[DFT (r2SCAN)] rubidium gallium fluoride (Rb2GaF5) (#123) (remark: without LO-TO splitting): highest phonon wavenumber at q = 0 (without LO–TO splitting) = 517 cm⁻¹
[hybrid DFT (HSE06)] Cs2NaLiMn2Te4 (C222) (remark: not the ground state): average distance from Na to its 4 nearest neighbors = 2.941 Å
[DFT (r2SCAN)] calcium palladium hydride (Ca2PdH4) (#139): electron band mass = 0.24 m0
[DFT (r2SCAN)] zinc-blende AlN, +3% biaxial strain in (001), no Poisson relaxation: energy relative to the unstrained structure = 25.25 meV atom⁻¹, mean in-plane stress (negative in compression) = 12.62 GPa
[DFT-PBEsol] In3Al2NAs4 (#160): volume per atom = 23.2 Å³ per atom
[DFT-PBEsol] strontium aluminum tin oxide (SrAl2SnO6) (#148): C33 = 177.5 GPa, C44 = 31.95 GPa, highest Γ-point phonon frequency of the simulation cell = 630.3 cm⁻¹, ν_H = 0.273, aggregate compressional wave velocity V_P = 6.642 km s⁻¹, transverse sound velocity v_t of the polycrystalline aggregate = 3.713 km s⁻¹
[hybrid DFT (HSE06)] magnesium lutetium oxide (MgLu3O) (#166), keeping the MgGd3O lattice: density of states within about 0.4 eV of the Fermi energy = 0.592 states/eV per atom
[DFT-PBEsol] wurtzite ZnS (P63mc), +4.5% shear strain between [0001] and [11-20]: lowest zone-center optical phonon frequency (negative if imaginary) = 69.25 cm⁻¹, isotropic average of the lattice thermal conductivity tensor at 300 K = 38.30 W/(m K), phonon thermal conductivity perpendicular to the c-axis at 300 K = 38.03 W/(m K), lattice thermal conductivity in the c direction at 300 K = 38.84 W/(m K), orientation-averaged phonon thermal conductivity at 300 K for isotopically pure material = 43.10 W/(m K); vs measured: unstrained ZnS (cubic, F-43m): thermal conductivity 0.27 W/(cm K) (300 K); unstrained ZnS (phase not stated): thermal conductivity 27 W/(m K) (grade ZnS(m)); unstrained ZnS (wurtzite, P63mc): thermal conductivity 27 W/(m K) (in the basal plane)
[HISS] BaIrNiCu (R3m) (remark: without LO-TO splitting): highest phonon wavenumber at q = 0 (without LO–TO splitting) = 244 cm⁻¹
[hybrid DFT (HSE06)] ZrPd3 (Pm-3m), on the lattice of TiPd3: calculated energy band gap = 0.00 eV
[DFT (LDA)] CsCl-type RuHf: density of states within about 0.4 eV of the Fermi energy = 0.290 states/eV per atom
[OFR2] Na2LaBiTe2S2 (#10) (remark: doubtful): electron band mass = 0.25 m0
[optB86b-vdW] Mn3Pt intermetallic (#221): formation energy from the elements = -0.07 eV/atom
[r2SCAN+D3(BJ)] magnesium zinc oxide (Mg4ZnO5) (#87): static dielectric constant κ = 11.2
[PET-MAD-S 1.6 (machine-learned potential)] La4PSbBi2 (#10): volume per atom = 33.9 Å³ per atom
[DFT (r2SCAN)] BaGa2SiN4 (#121) (remark: without LO-TO splitting): highest phonon wavenumber at q = 0 (without LO–TO splitting) = 810 cm⁻¹
[PET-OMAD-S+D3(BJ) (machine-learned potential)] C2HgN2 (I-42d), at 1 GPa (remark: without LO-TO splitting): highest phonon wavenumber at q = 0 (without LO–TO splitting) = 2235 cm⁻¹; vs measured: C2HgN2 (I-42d) at ambient pressure: highest zone-centre phonon 2194 cm⁻¹ (infrared spectroscopy)
[DD-r2SCANH] indium cadmium fluoride (InCdF3) (#221), keeping the InZnF3 lattice: calculated energy band gap = 4.69 eV
[hybrid DFT (HSE06)] Cd4SSe2Te (#160): calculated minimum direct energy gap = 0.836 eV
[DFT (r2SCAN)] cadmium mercury telluride (CdHg3Te4) (#38), sheared by +3.6% between the [001] and [100] axes: energy relative to the unstrained structure = 2.683 meV atom⁻¹, shear stress = 0.698 GPa
[DFT-PBEsol] Sr2STe (R-3m) (remark: without LO-TO splitting): highest phonon wavenumber at q = 0 (without LO–TO splitting) = 189 cm⁻¹
[PET-OMat-S (machine-learned potential)] tin platinum germanide (SnPt3Ge2) (#191) (remark: doubtful: it relaxed to a cell whose proportions differ from the given one's by over 8%): lowest zone-center optical phonon frequency (negative if imaginary) = -45.41 cm⁻¹
[DFT (LDA)] Ba2O5I (C2) (remark: doubtful: it includes the strain energy of another functional's geometry): formation energy from the elements = -2.06 eV/atom
[PET-OMAD-S (machine-learned potential)] lead sulfide (Pb6S5) (#12), +2% (001) biaxial strain (remark: without LO-TO splitting): highest phonon wavenumber at q = 0 (without LO–TO splitting) = 220 cm⁻¹